Calculated properties

dimorphite (As4S3)
functional: r2SCAN+rVV10, harmonic
minimum frequency of primitive-cell-doubling phonon modes (r2SCAN+vdW, imaginary shown as negative): 17.5 cm⁻¹
r2SCAN frequency of the highest-lying Γ phonon before the LO-TO correction: 375 cm⁻¹
lowest Γ-point optical phonon frequency (r2SCAN, negative if imaginary): 17 cm⁻¹
average phonon frequency (r2SCAN): 196 cm⁻¹
ZPVE (r²SCAN): 36.5 meV/atom
upper-to-lower edge frequency ratio of the lowest phonon band gap from dispersion-corrected r2SCAN (1 if no gap): 1.8
experiment: highest zone-centre phonon = 368 cm⁻¹ (Raman)